DFT results

| Compound | Space group | System | lab value | Theory | Remark | Result |
|---|---|---|---|---|---|---|
| KRb3Ni2O4 | Amm2 | -1.2% biaxial strain in the (001) plane | - | DFT (PBE) | - | largest spin moment on one atom 1.181 μB; energy relative to the unstrained cell 0.889 meV/atom; mean in-plane stress, positive in tension -0.520 GPa |
| cubic BiTlCs2Br6 | #225 | -1.6% biaxial strain parallel to (001) | - | DFT (PBE) | - | density 4.471 g/cm³; mean distance to the nearest neighbour 3.156 Å; shortest distance from Br to its first shell of neighbours 2.854 Å; longest distance from Br to its first shell of neighbours 3.192 Å; strain normal to the (001) plane 0.468 % |
| tetragonal RuCo | #129 | constrained to the CoFe lattice | - | DFT (PBEsol) | - | resistivity times mean free path, ρλ (in the basal plane) 3.512 10⁻¹⁶ Ω m²; resistivity times mean free path, ρλ (along c) 4.851 10⁻¹⁶ Ω m² |
| WMoSSe3 | P3m1 | - | - | GFN1-xTB (tight binding) | - | mean electron mass 0.84 electron masses |
| NaScO2 | I41/amd | at 4.5 GPa | - | HSE06 hybrid DFT | - | calculated smallest direct gap 5.330 eV |
| tetragonal TiZrHf4Si2O16 | #115 | - | - | PET-OMat-S (machine-learned potential) | - | volume 12.0 Å³ per atom |
| monoclinic GeSi5 | #8 | +1.2% biaxial strain parallel to (001) | - | GFN1-xTB (tight binding) | - | volume 24.4 Å³ per atom |
| GeBi2Sb2Te7 | P-3m1 | - | - | HSE06@PBE | doubtful: the step to a band edge, which was taken from another method's bands, may not hold here | calculated smallest direct gap 0.483 eV |
| lonsdaleite (C) | P63/mmc | at 2 GPa | C (diamond, Fd-3m) at ambient pressure: electron mass 0.386 m_e (single crystal, conductivity, time-resolved cyclotron resonance) | GFN1-xTB (tight binding) | - | mean electron mass 0.51 electron masses |
| Nb4NiSi | P4/mcc | - | - | DFT (PBE) | - | energy of formation -0.38 eV per atom |
| iridium | - | - | - | SCAN | - | density of states within about 0.2 eV of the Fermi level 0.776 states/eV per atom; mean Fermi velocity 8.676 10⁵ m/s |
| tetragonal InCuAu2 | #123 | +3% (001) biaxial strain, out-of-plane dimension fixed | - | DFT (PBEsol) | - | calculated band gap 0.00 eV |
| monoclinic GaInAg2O4 | #10 | - | - | MACE-MPA-0 (machine-learned potential) | - | lowest optical phonon at the zone centre (negative if imaginary) 68.25 cm⁻¹ |
| hexagonal Nb2TaN3 | #187 | - | - | PET-OMat-S (machine-learned potential) | - | volume 11.1 Å³ per atom |
| rhombohedral Cd4CsP3 | #166 | - | - | PET-OMat-S (machine-learned potential) | - | energy of formation -0.19 eV per atom |
| rhombohedral V2Ti3CN4 | #160 | under 12 GPa | - | DFT (PBEsol) | - | lattice constant a 2.911 Å; lattice constant c 35.65 Å; density 5.970 g/cm³; mean distance to the nearest neighbour 2.047 Å; shortest distance from N to its first shell of neighbours 2.028 Å; longest distance from N to its first shell of neighbours 2.086 Å |
| tetragonal Al2Sc4YN7 | #107 | -2.4% biaxial strain parallel to (100) | - | r2SCAN meta-GGA | - | calculated band gap 0.15 eV |
| fcc titanium | - | - | - | DFT (PBE) | - | elastic constant C44 57.34 GPa |
| wurtzite InSb | P63mc | +1% biaxial strain in the (0001) plane | unstrained InSb (F-43m): volume 33.98 Å³/atom (diffraction) | PET-OMAD-S (machine-learned potential) | - | volume 35.1 Å³ per atom |
| orthorhombic Ni3PdFe2Mn2 | #47 | - | - | r2SCAN meta-GGA | doubtful: it includes the strain energy of another functional's geometry | energy of formation -0.14 eV per atom |
| monoclinic aluminum orthotantalate | #8 | ordering with Cm symmetry, 50% of pairs unlike | AlTaO4 (C2/m): volume 11.73 Å³/atom (diffraction) | DFT (PBE) | - | volume 13.1 Å³ per atom |
| tetragonal Na4BN2Cl | #123 | constrained to the Cu4BN2Cl lattice | - | PET-OMat-S (machine-learned potential) | without LO-TO splitting | top optical phonon 1672 cm⁻¹ |
| BiTaO4 | Cmc21 | +1.5% uniaxial strain along [100] | - | DFT (PBE) | - | mean electron mass 0.84 electron masses |
| simple cubic arsenic | - | - | As (R-3m): volume 21.53 Å³/atom (diffraction) | PBE+D3(BJ) | - | volume 19.6 Å³ per atom |